First-principles data

Compound & Symmetry & System & Functional & Remark & Result & lab value \\
\hline
Ti3CrSe8 & P-3m1 & - & rev-vdW-DF2 & - & net magnetization 0.22 μ_B/atom & - \\
tetragonal LiYO$_2$ & I4$_1$/amd & - & HSE06+BSE & - & refractive index at 589 nm including excitonic effects 1.976 & - \\
UHg2 & P6/mmm & - & BEEF-vdW & - & theoretical electronic band gap 0.00 eV & - \\
C$_2$N$_2$Se$_3$ & Pnma & at 2 GPa & LDA & - & V/N 17.4 Å³/atom & C2N2Se3 (Pnma) at ambient pressure: volume 21.99 Å³/atom (diffraction) \\
LaCuSO & R3m & - & MACE-MPA-0 (machine-learned potential) & - & bulk modulus 70 GPa & - \\
UO2Br & Cmcm & +2.4% uniaxial strain along [100] & LDA+U+SOC & - & net magnetization 0.07 μ_B/atom & - \\
V2TiReS8 & Pmm2 & - & HISS & - & net magnetization 0.10 μ_B/atom & - \\
Pb$_4$HgS$_3$Se$_2$ & I4/mmm & - & PBEsol & without LO-TO splitting & highest-frequency Γ mode without LO–TO splitting 264 1/cm & - \\
IrCuNi$_2$Al$_4$ & R$\bar{3}$m & - & r2SCAN & - & near-Fermi-level density of states (DOS, window half-width ≈ 0.2 eV) 0.288 states/eV per atom; polycrystalline shear modulus in the Voigt-Reuss-Hill approximation 88.52 GPa; Young's modulus (Voigt–Reuss–Hill average) 228.3 GPa; elastic constant C$_{11}$ 323.3 GPa; elastic constant C$_{12}$ 122.4 GPa; elastic constant C$_{13}$ 95.28 GPa & - \\
wolframite-type MnMoO4 & P2/c & -0.75% biaxial strain in the (001) plane & MS-PBEl & - & net magnetization 0.83 μ_B/atom & - \\
Nb$_3$VO$_{10}$ & P1 & +1.6% biaxial strain in the (001) plane, other dimensions held & PET-OMAD-S (machine-learned potential) & - & E$_{strained}$ − E$_{unstrained}$ 4.682 meV per atom; average in-plane stress (σ$_{xx}$ + σ$_{yy}$)/2 (tensile > 0) 3.840 GPa & - \\
CdSnBi$_2$ & Fm$\bar{3}$m & at 6 GPa & r2SCAN+SOC & - & theoretical electronic band gap 0.00 eV & - \\